Simulation summary

At the DFT (LDA) level, SnSb2Te4 (R-3m) (remark: doubtful: the gap is so narrow that the bands may be crossed or inverted) shows a calculated E_g^dir of 0.026 eV.

At the vdW-DF-cx level, the (010) facet of baddeleyite-type NNbO (5.0-Å-thick slab) shows a calculated E_g^dir of 1.029 eV. Experimentally, NNbO (P21/c) has an optical gap of 2.1 eV (at an unstated temperature, on a film).

At the PBE0@PBE level, the (110) facet of chalcopyrite silver gallium sulfide (6.1-Å-thick slab) shows a calculated E_g^dir of 3.662 eV. Experimentally, bulk AgGaS2 (I-42d) has a band gap of 2.7 eV (300 K, thermal gap).

At the DFT-r2SCAN level, Pb5S4Se (Immm) shows a calculated E_g^dir of 0.743 eV.

At the DFT-r2SCAN level, Al5As4P (I-4) shows a calculated E_g^dir of 2.242 eV.

According to DFT-HSE06, KLi2NaTe2 (Pmma) has a calculated E_g^dir of 2.821 eV.

At the PBE0@PBE level, the (11-20) facet of hexagonal lanthanum oxysulfide (P-3m1) (8.1-Å-thick slab) shows a calculated E_g^dir of 4.687 eV.

At the DFT-r2SCAN level, the (100) surface of In4GaAs2Bi3 (I-4m2) (4.6 Å film) shows a calculated E_g^dir of 0.232 eV.

According to DFT-HSE06, the (100) facet of tetragonal tungsten trioxide (P4/ncc) (5.2-Å-thick slab) has a calculated E_g^dir of 4.352 eV. In the lab, bulk WO3 (P21/c) shows a smallest direct gap of 3.5 eV (direct optical gap, photoelectrochemical).

At the DFT-PBEsol level, a (110) film of GaAs (about 10 Å thick) shows a calculated E_g^dir of 1.042 eV.

According to HSE06@PBE, MgO (Fm-3m) has a calculated E_g^dir of 6.238 eV. As measured, it has a band gap of 7.8 eV.

At the PBE+D3(BJ) level, an atomically thin sheet of HfS4Zr (C2/m) (1-layer) shows a calculated E_g^dir of 1.117 eV.

According to DFT-PBEsol, the (100) facet of HZO (Cmmm) (10.2-Å-thick slab) has a calculated E_g^dir of 2.675 eV.

At the HSE06@PBE level, Br4CdPb (P2/m) shows a calculated E_g^dir of 3.936 eV.

At the RPBE level, Ge5Si (P3m1) (remark: doubtful: the gap is so narrow that the bands may be crossed or inverted) shows a calculated E_g^dir of 0.139 eV.

At the HSE06@PBE level, the (11-20) facet of BiLi2NbO6 (R-3) (7.8-Å-thick slab) shows a calculated E_g^dir of 2.585 eV.